Within PBEsol, tantalum vanadium carbide (TaVC2) [P-6m2] (under 3 GPa pressure) is found to have a lattice constant a of 3.013 Å, a lattice constant c of 4.997 Å, a density of 10.81 g/cm³ and a mean distance to the nearest neighbour of 2.115 Å.

Within PBEsol, tungsten(VI) sulfide [Pm-3m] (remark: doubtful: it includes the strain energy of another functional's geometry) is found to have a formation energy of -0.05 eV per atom.

ScAlN2 [P3m1] was studied in r2SCAN, where its volume equals 12.3 Å³ per atom.

bismuth niobium selenide (BiNbSe4) [Cmmm] was studied in MACE-MPA-0 (machine-learned potential) (remark: without LO-TO splitting), where its highest zone-center phonon equals 205 cm⁻¹.

Within PBE, PtCoB2 [P21/m] (on the lattice of FeCoB2) is found to have a density of states within about 0.2 eV of the Fermi level of 0.509 states/eV per atom.

Mn6Pt5Cu intermetallic [Pmmm] was studied in PBE, where its volume equals 14.8 Å³ per atom.

scandium aluminum nitride (Sc3AlN4) [P4/mmm] was studied in PBEsol, where its bulk modulus equals 216 GPa.

Within PBE, lead hafnium oxide [R3m] is found to have a density of 9.861 g/cm³, a mean distance to the nearest neighbour of 2.128 Å, a lattice constant a of 5.879 Å, a lattice constant c of 7.319 Å and a mean distance from the Hf site to its 3 nearest neighbours of 2.039 Å.

Within PBE, Ge4SSeTe2 [P2/m] (remark: doubtful: the gap is so narrow that the bands may be inverted) is found to have a hole mass (harmonic mean over directions) of 0.037 m_e.

Within PET-OMat-S (machine-learned potential), cubic silver metaniobate is found to have a volume of 13.0 Å³ per atom. Measurements on AgNbO3 (Pbcm) find a volume of 12.15 Å³/atom (292 K, diffraction).

bismuth sulphide [Pnma] (-1% strain applied along the [010] axis) was studied in PBE+D3(BJ), where its longest distance from Bi to its first shell of neighbours equals 3.214 Å and its mean transverse strain equals 0.317 %.

Within WC, Ca3AsBi [Pm-3m] is found to have a volume of 32.4 Å³ per atom.

Within PBEsol, Cr2Ni3Zn intermetallic [P4/mmm] (remark: doubtful) is found to have a density of states within about 0.4 eV of the Fermi level of 1.000 states/eV per atom and a largest spin moment on one atom of 0.275 μB.

Within PBEsol, Ag2H2OSe [Pm] (+1.5% [010]/[100] shear strain) (remark: doubtful: the gap is so narrow that the bands may be crossed or inverted) is found to have a computed band gap of 0.02 eV.

Within PBE, In3NPAs [Imm2] (+6.75% [010]/[001] shear strain) is found to have a computed band gap of 0.00 eV.

silicon(IV) oxide [P6222] was studied in HSE06, where its computed band gap equals 7.45 eV. When SiO2 (phase not stated) is measured, the band gap is 9.0 eV (indirect).

chalcopyrite silver aluminium diselenide [I-42d] was studied in PBEsol, where its computed band gap equals 1.06 eV. In experiments on it, the band gap is 2.55 eV.

Within PBEsol, MgCu2 Laves phase ((111)-plane biaxial strain: -1.5%) is found to have a density of states within about 0.2 eV of the Fermi level of 0.403 states/eV per atom, an energy relative to the unstrained cell of 4.244 meV/atom and a mean in-plane stress, positive in tension of -3.239 GPa.

Within HSE03, lead cadmium sulfide (PbCdS2) [P3m1] is found to have a computed band gap of 1.72 eV.

Al3As2P [P3m1] was studied in PBEsol, where its hole mass (harmonic mean over directions) equals 0.269 m_e, its shear modulus (Hill average) equals 41.43 GPa, its Young's modulus (Hill average) equals 105.3 GPa, its elastic constant C11 equals 140.2 GPa and its elastic constant C12 equals 49.50 GPa.

mercury magnesium sulfide (HgMg3S4) [Pm] (under 4.5 GPa pressure) was studied in PBEsol, where its lattice constant a equals 6.390 Å, its lattice constant b equals 3.989 Å, its lattice constant c equals 6.817 Å, its density equals 3.839 g/cm³, its mean distance to the nearest neighbour equals 2.401 Å and its mean distance from the Mg site to its 4 nearest neighbours equals 2.393 Å.

Ca4PSbO [I4mm] was studied in PBEsol, where its computed band gap equals 1.08 eV.

indium carbide (InC) [Fm-3m] (in the unit cell of InN) was studied in r2SCAN, where its mean distance to the nearest neighbour equals 2.331 Å and its mean distance from the C site to its 6 nearest neighbours equals 2.331 Å.

Ba2CaZr3O9 [P-3m1] was studied in PBEsol, where its electron effective mass equals 0.49 electron masses.

Within PBEsol, strontium zirconium titanium oxide (Sr3Zr2TiO9) [Cmmm] is found to have a longest distance from Ti to its first shell of neighbours of 2.023 Å.

Within GFN1-xTB (tight binding), gallium monophosphide [Fm-3m] (in the unit cell of InP) (remark: without LO-TO splitting) is found to have a highest zone-center phonon of 85 cm⁻¹. In experiments on unstrained GaP (zinc blende, F-43m), the highest zone-centre phonon is 367 cm⁻¹ (Raman spectroscopy).

Within MACE-MPA-0 (machine-learned potential), Si3C2Ge [P3m1] is found to have a shear modulus (Hill average) of 35.51 GPa, a Young's modulus (Hill average) of 96.45 GPa, an elastic constant C11 of 244.4 GPa, an elastic constant C12 of 90.58 GPa, an elastic constant C13 of 54.55 GPa and an elastic constant C33 of 162.9 GPa.

BaPI [Cc] ((010)-plane biaxial strain: +2.4%) was studied in PBE (remark: without LO-TO splitting), where its highest zone-center phonon equals 196 cm⁻¹.

SnSiO4 [Cmmm] (+4.5% shear strain between [001] and [010]) was studied in r2SCAN, where its electron effective mass equals 0.30 electron masses.

A nanosheet of tungsten niobium telluride (WNbTe4) was studied in PBE, where its work function equals 4.82 eV.

Within PW91, LiCd intermetallic [Pm-3m] (under 1 GPa pressure) is found to have a volume of 17.9 Å³ per atom.

Within PET-OMAD-S (machine-learned potential), Sn2GeSi [P3m1] (+1.5% biaxial (0001) strain at constant perpendicular cell length) (remark: without LO-TO splitting) is found to have a highest zone-center phonon of 314 cm⁻¹.